Computed values

A15 Ta3Si (Pm-3n, no. 223) was studied in DFT (r2SCAN), where its average volume per atom equals 16.6 Å³ per atom. Within PET-OMat-S (machine-learned potential), rock-salt sodium iodide (+2.4% biaxial strain in the (110) plane) is found to have an average volume per atom of 36.0 Å³ per atom. Experiment gives unstrained NaI (Fm-3m) a volume of 33.90 Å³/atom (diffraction). γ-P3N5 (Imm2) was studied in rSCAN, where its average volume per atom equals 9.3 Å³ per atom. Measurements on it find a volume of 9.25 Å³/atom (diffraction). rutile niobium dioxide (at 2 GPa) was studied in revPBE, where its average volume per atom equals 12.0 Å³ per atom. In experiments on NbO2 (I41/a) at ambient pressure, the volume is 11.72 Å³/atom (diffraction).